Calculated properties

trigonal Ta2NbRh9 in P-3m1, No. 164 by DFT-r2SCAN => E_form -0.62 eV per atom
tetragonal Nb2Ru3 in I4/mmm, No. 139 by HSEsol+SOC => calculated energy gap 0.00 eV; vs experimental value: Nb2Ru3 (phase not stated): band gap = 0 eV (a metal, no gap)
cubic Ni3Pb in Pm-3m, No. 221 by DFT-HSE06 (remark: without LO-TO splitting) => highest optical phonon frequency at Γ 227 cm^-1
GaAl2Ge in R3m by r2SCAN+SOC => electronic DOS in a window of about ±0.2 eV centered on the Fermi energy 0.236 states/eV per atom, Fermi velocity averaged over the Fermi surface 11.14 10⁵ m/s
Sc4Zn3Si in R-3m by revTPSS => electronic DOS in a window of about ±0.2 eV centered on the Fermi energy 0.671 states/eV per atom
tetragonal Ba2AgCuTe2F2 in P-4m2, No. 115 by DFT-r2SCAN (remark: without LO-TO splitting) => highest optical phonon frequency at Γ 245 cm^-1
tetragonal ZnY2 in P4/mmm, No. 123 by DFT-PBEsol => elastic stiffness coefficient c33 72.07 GPa, elastic stiffness coefficient c44 37.65 GPa, directionally averaged bare plasma frequency 2.808 eV, basal-plane Drude plasma energy ħω_p 3.090 eV, Drude plasma energy ħω_p along the c axis 2.134 eV, direction-averaged ρλ 17.09 10⁻¹⁶ Ω m²
orthorhombic TiHf2 in Cmmm, No. 65 by BEEF-vdW => calculated energy gap 0.00 eV
tetragonal TiV2Mn3 in P4/mmm, No. 123 by DFT-PBEsol => electronic DOS in a window of about ±0.4 eV centered on the Fermi energy 0.619 states/eV per atom, spin polarization near the Fermi level -13.37 %, largest atomic spin magnetic moment 0.368 μB
trigonal SrPtTeO6 in P312, No. 149 by MACE-MPA-0 (machine-learned potential) => elastic stiffness coefficient c44 31.96 GPa, isotropic Poisson ratio (VRH) 0.309, longitudinal acoustic velocity (polycrystalline average) 4.851 km/s, S-wave velocity of the polycrystalline material 2.549 km/s, Debye characteristic temperature from elastic data 345.5 K
tetragonal Zr3CuZn2 in P4/mmm, No. 123 by DFT-r2SCAN => product of resistivity and electron mean free path in the ab plane 13.63 10⁻¹⁶ Ω m², ρλ product along [001] 16.43 10⁻¹⁶ Ω m², isotropic Poisson ratio (VRH) 0.377, longitudinal acoustic velocity (polycrystalline average) 4.681 km/s, S-wave velocity of the polycrystalline material 2.077 km/s, Debye characteristic temperature from elastic data 266.4 K
In3Se in R-3m by PBEsol+D3(BJ) => electronic DOS in a window of about ±0.2 eV centered on the Fermi energy 0.379 states/eV per atom, Fermi velocity averaged over the Fermi surface 9.118 10⁵ m/s
Cd3Mg2Se5 in R3m, +3.6% shear strain between [1-100] and [11-20] by DFT-PBEsol => strain energy per atom 1.960 meV atom⁻¹, shear stress component 0.638 GPa
monoclinic Ca4TeSIBr in P2/m, No. 10 by optPBE-vdW => electronic DOS in a window of about ±0.4 eV centered on the Fermi energy 0.527 states/eV per atom, formation energy referenced to the P2/m phases of Ca4TeSI2 and Ca4TeSBr2 20.31 meV atom⁻¹
In2Ga2AlN5 in R3m by DFT-PBEsol (remark: without LO-TO splitting) => highest optical phonon frequency at Γ 747 cm^-1
tetragonal SrPd2Ge2 in I4/mmm, No. 139 by PBEsol+DMFT => largest screened d-shell local moment in the paramagnetic phase 0.000 μB, highest instantaneous on-site magnetic moment of the d electrons 0.708 μB, effective mass enhancement 1.012
monoclinic AlB3P4 in Cm, No. 8, +1.6% (010) biaxial strain by AM05 => calculated direct gap Eg,dir 0.591 eV
SiO2 in Cc, -0.8% biaxial strain in the (010) plane by DFT-PBEsol => volume per atom 15.1 Å3/atom; vs experimental value: unstrained SiO2 (Cc): volume = 14.74 Å³/atom (diffraction)
monoclinic Mg2NaInSe4 in Cm, No. 8 by DFT-r2SCAN => volume per atom 28.1 Å3/atom
L12 TiIr3 in Pm-3m, -1% biaxial strain in the (111) plane by MACE-MPA-0 (machine-learned potential) => lowest zone-center optical phonon frequency (negative if imaginary) 125.7 cm^-1
monoclinic Y2Co2RhPb in C2/m, No. 12 by DFT-PBEsol => longitudinal acoustic velocity (polycrystalline average) 4.328 km/s, S-wave velocity of the polycrystalline material 2.101 km/s, Debye characteristic temperature from elastic data 269.4 K
tetragonal KAg2SbSe4 in I-42m, No. 121 by DFT-r2SCAN => calculated direct gap Eg,dir 0.872 eV
Ta3Cr in P4/mmm, +1% biaxial strain in the (100) plane by DFT-r2SCAN => c 6.665 angstrom, mass per unit volume 14.94 g/cm³, ⟨dNN⟩ 2.738 angstrom, shortest Cr nearest-neighbour distance 2.692 angstrom, distance from Cr to its farthest first-shell neighbor 2.692 angstrom, strain component in the direction normal to (100) -1.271 %
orthorhombic Al2O3 in Pbcn, No. 60 by BLYP => calculated direct gap Eg,dir 6.035 eV; vs experimental value: Al2O3 (sapphire, R-3c): band gap = 9.0 eV
tetragonal Sc6ZnGeN8 in P-42m, No. 111 by DFT-PBEsol => lowest zone-center optical phonon frequency (negative if imaginary) 116.4 cm^-1, one-third of the trace of the high-frequency dielectric tensor 6.904, isotropic average of the lattice thermal conductivity tensor at 300 K 14.98 W/mK, κL perpendicular to c at 300 K 16.04 W/mK, κL along the c axis at 300 K 12.87 W/mK, average κL at 300 K (isotopically pure) 15.24 W/mK
BaPdCdGa in R3m, +2% uniaxial strain along [0001] by optB86b-vdW => volume per atom 26.2 Å3/atom
Hf2ZrTiN4 in Pmm2 by LAK (remark: doubtful: it includes the strain energy of another functional's geometry) => E_form -1.80 eV per atom
hexagonal SrO in P6_3/mmc, No. 194, relaxed from P63/mmc by DFT-r2SCAN => calculated direct gap Eg,dir 3.001 eV; vs experimental value: SrO (phase not stated): smallest direct gap = 5.79 eV (2 K, at X)
SiGe in P63mc, +0.5% biaxial strain in the (10-10) plane by DFT-PBEsol (remark: without LO-TO splitting) => highest optical phonon frequency at Γ 403 cm^-1; vs experimental value: Si0.5Ge0.5 (diamond-type random alloy, Fd-3m): highest zone-centre phonon = 490 cm⁻¹ (film, 300 K, Raman scattering)
Mg2TeSe in P4/mmm, 3 + 3 superlattice by SOGGA11-X => calculated energy gap 2.99 eV
orthorhombic K4SiGeP4 in I222, No. 23, -2% axial strain in the [001] direction by DFT-PBEsol => lowest zone-center optical phonon frequency (negative if imaginary) 74.16 cm^-1, one-third of the trace of the high-frequency dielectric tensor 5.925, long-wavelength refractive index n∞ averaged over polarisation directions 2.434
monoclinic ordered Ga0.4Al0.6As in Cm, No. 8, uniaxial [100] strain of -2.4%, laterally clamped by DFT-r2SCAN => strain energy per atom 6.394 meV atom⁻¹, uniaxial tensile stress (negative in compression) -3.793 GPa